phenacite-type zinc orthogermanate, -2% uniaxial strain along [0001]
functional: HSE06
calculated smallest direct gap: 4.053 eV
energy relative to the unstrained cell: 3.012 meV/atom
uniaxial stress, positive in tension: -3.598 GPa
measured: unstrained Zn2GeO4 (R-3): band gap 4.68 eV

C2Br3N [P2_1/c], at 1.5 GPa
functional: DD-PBE0
calculated smallest direct gap: 5.817 eV

SnLi2MgS4 [I-42m]
functional: PBEsol0
calculated smallest direct gap: 3.960 eV

Bi2Rb3Cs3 [P3m1], -0.8% biaxial strain in the (0001) plane
functional: HSE06
calculated smallest direct gap: 0.477 eV
energy relative to the unstrained cell: 0.037 meV/atom
mean in-plane stress, positive in tension: -0.186 GPa

ZrTeSe4 [C2/m], +3% biaxial strain in the (100) plane
functional: r2SCAN+D3(BJ)
calculated smallest direct gap: 0.623 eV

InYN2 [C2/m]
functional: WC
calculated smallest direct gap: 1.288 eV

SnNa2MgS4 [P-42m], on the lattice of MgAg2SnS4
functional: SOGGA
calculated smallest direct gap: 1.900 eV

Mo4S6TeSe [Pm]
functional: HSE06+D3(BJ)
calculated smallest direct gap: 1.415 eV

Cd3BeSeTe3 [Amm2]
functional: r²SCAN
calculated smallest direct gap: 1.363 eV

Ga2InTeSe2 [P3m1]
functional: M06-HF
calculated smallest direct gap: 5.523 eV

epsilon-indium sulphide, +5.4% shear strain between [11-20] and [1-100]
functional: BEEF-vdW
calculated smallest direct gap: 0.744 eV
measured: unstrained In2S3 (β, tetragonal, spinel type, I41/amd): smallest direct gap 2.03 eV

KBaP [F-43m], +2.4% biaxial strain in the (110) plane, other dimensions held
functional: GW (G0W0 from r2SCAN)
calculated smallest direct gap: 2.238 eV

FeSbO4 (iron(III) antimonate) [I4_1md], -1.2% biaxial strain in the (001) plane
functional: HSE03
calculated smallest direct gap: 2.981 eV

CaBaGeS4 [P2_1/m], -3% uniaxial strain along [100]
functional: AM05
calculated smallest direct gap: 2.646 eV

Y2SeO6 [I-42m], on the lattice of Y2SO6
functional: PBEsol
calculated smallest direct gap: 4.185 eV

Ag2TlNbO4 [I-42m], on the lattice of Na2TlNbO4
functional: HSE06
calculated smallest direct gap: 3.561 eV

BaZrO3 (BZO) [R-3], on the lattice of SrZrO3
functional: LDA
calculated smallest direct gap: 4.338 eV
measured: unstrained BaZrO3 (cubic perovskite, Pm-3m): smallest direct gap 4.86 eV (UV-visible transmittance)

GaBN2 [R3m]
functional: r²SCAN
calculated smallest direct gap: 3.405 eV

Mg2ZnSe2Te [I-4m2], +2.25% shear strain between [100] and [001]
functional: RS-DDH
remark: doubtful: differences from other cells or methods may come from unequal k-meshes, smearings or other settings
calculated smallest direct gap: 2.810 eV

orthorhombic silver aluminum oxide, -1% biaxial strain in the (001) plane
functional: r²SCAN
calculated smallest direct gap: 1.460 eV

rock-salt barium sulphide [Fm-3m], +1.6% biaxial strain in the (111) plane
functional: HSE06
calculated smallest direct gap: 3.276 eV
measured: unstrained BaS (NaCl type, Fm-3m): smallest direct gap 3.94 eV (single crystal, 2 K, direct gap at X point)

LuLiO2 [I4_1/amd]
functional: r2SCANh
calculated smallest direct gap: 5.557 eV

La2CdPtO6 [R-3]
functional: GW (G0W0 from r2SCAN)
calculated smallest direct gap: 3.453 eV

In3AlP2Sb2 [Amm2]
functional: HSE06
calculated smallest direct gap: 0.647 eV